First-principles data

Crystal, Space group, Functional, Calculated electronic band gap [eV], lab value
O6PbSb2, C2/m, HSEsol, 2.45, "O6PbSb2 (P-31m): optical gap = 3.54 eV (taking the edge as indirect, at an unstated temperature, by diffuse reflectance, on a powder)"
Hf2N6Ti3Zr, C2/m, r2SCAN+rVV10, 0.00, -
Al2CaPbPt, Fmm2, r2SCAN, 0.00, -
K2Ag2Cd2Se3S, P1, HSE06, 2.56, -